First-principles data

[MACE-MPA-0+D3(BJ) (machine-learned potential)] In₃AlP₂AsSb (P1), uniaxial strain ε = +2% along [010] (remark: without LO-TO splitting): highest phonon wavenumber at q = 0 (without LO–TO splitting) = 413 cm⁻¹
[r²SCAN] SnHgAg₂S₄ (I-42m), uniaxial strain ε = +1% along [001] (remark: without LO-TO splitting): highest phonon wavenumber at q = 0 (without LO–TO splitting) = 335 cm⁻¹
[LDA] SrBaO₄ (Cmmm) (remark: without LO-TO splitting): highest phonon wavenumber at q = 0 (without LO–TO splitting) = 957 cm⁻¹
[r²SCAN] CdMgGe₂As₄ (I-4) (remark: without LO-TO splitting): highest phonon wavenumber at q = 0 (without LO–TO splitting) = 294 cm⁻¹
[HSE] ZnNi₂Sc₃ (P4/mmm), +2.4% biaxial strain parallel to (100), zero out-of-plane strain (remark: without LO-TO splitting): highest phonon wavenumber at q = 0 (without LO–TO splitting) = 253 cm⁻¹
[GGA-PBEsol] Ca3PBr3 (Pm-3m), -1% uniaxial strain along [001] (remark: without LO-TO splitting): highest phonon wavenumber at q = 0 (without LO–TO splitting) = 242 cm⁻¹
[r²SCAN] Mn₃Ge (I4/mmm), biaxially strained by +0.5% in the (100) plane (remark: not the ground state; without LO-TO splitting): highest phonon wavenumber at q = 0 (without LO–TO splitting) = 271 cm⁻¹
[PET-MAD-S 1.6 (machine-learned potential)] Ga4Al3NSb6 (R3m) (remark: without LO-TO splitting): highest phonon wavenumber at q = 0 (without LO–TO splitting) = 615 cm⁻¹
[HISS] tetragonal zircon bismuth vanadate (remark: without LO-TO splitting): highest phonon wavenumber at q = 0 (without LO–TO splitting) = 937 cm⁻¹ [lab value: highest zone-centre phonon = 858 cm⁻¹ (Raman)]
[r2SCAN+D3(BJ)] YPSe₄ (P-1) (remark: without LO-TO splitting): highest phonon wavenumber at q = 0 (without LO–TO splitting) = 474 cm⁻¹
[Stillinger-Weber (force field)] Zn₃Cd₃S₂Te₄ (P3m1), under +2.25% shear between [1-100] and [0001] (remark: without LO-TO splitting): highest phonon wavenumber at q = 0 (without LO–TO splitting) = 390 cm⁻¹
[PBE0] NaICl2 (C2/c) (remark: without LO-TO splitting): highest phonon wavenumber at q = 0 (without LO–TO splitting) = 272 cm⁻¹
[GFN1-xTB (tight binding)] InB₄NAs₄ (R3m), biaxially strained by +2.4% in the (10-10) plane (remark: without LO-TO splitting): highest phonon wavenumber at q = 0 (without LO–TO splitting) = 830 cm⁻¹
[MACE-MPA-0 (machine-learned potential)] LaIrSiO (P4/nmm) (remark: without LO-TO splitting): highest phonon wavenumber at q = 0 (without LO–TO splitting) = 594 cm⁻¹
[GGA-PBEsol] Sc₂AgLiS₄ (I-4) (remark: without LO-TO splitting): highest phonon wavenumber at q = 0 (without LO–TO splitting) = 354 cm⁻¹
[GGA-PBEsol] thortveitite-type manganese pyroarsenate (remark: not the ground state; without LO-TO splitting): highest phonon wavenumber at q = 0 (without LO–TO splitting) = 901 cm⁻¹
[GGA-PBEsol] Al₃B₃As₄Sb₂ (P3m1), biaxially strained by +1.5% in the (0001) plane (remark: without LO-TO splitting): highest phonon wavenumber at q = 0 (without LO–TO splitting) = 604 cm⁻¹
[r²SCAN] Ru₂ZrSi (Fm-3m), at 6 GPa (remark: without LO-TO splitting): highest phonon wavenumber at q = 0 (without LO–TO splitting) = 274 cm⁻¹
[vdW-DF-cx] Ti3Rh (Fm-3m) (remark: not the ground state; without LO-TO splitting): highest phonon wavenumber at q = 0 (without LO–TO splitting) = 217 cm⁻¹
[r²SCAN] LaNa₂O₆I (R-3), +2% biaxial strain parallel to (11-20), zero out-of-plane strain (remark: without LO-TO splitting): highest phonon wavenumber at q = 0 (without LO–TO splitting) = 730 cm⁻¹
[PET-OMAD-S (machine-learned potential)] In₃NPAs (Imm2) (remark: without LO-TO splitting): highest phonon wavenumber at q = 0 (without LO–TO splitting) = 398 cm⁻¹
[PET-OMAD-S (machine-learned potential)] HfSi₂C₃ (Pmm2) (remark: without LO-TO splitting): highest phonon wavenumber at q = 0 (without LO–TO splitting) = 796 cm⁻¹
[PET-MAD-S 1.6 (machine-learned potential)] YSc5N6 (P-3m1) (remark: without LO-TO splitting): highest phonon wavenumber at q = 0 (without LO–TO splitting) = 654 cm⁻¹
[r²SCAN] Zn₅S₂Se₂Te (R3m), +3% biaxial strain parallel to (10-10), zero out-of-plane strain (remark: without LO-TO splitting): highest phonon wavenumber at q = 0 (without LO–TO splitting) = 305 cm⁻¹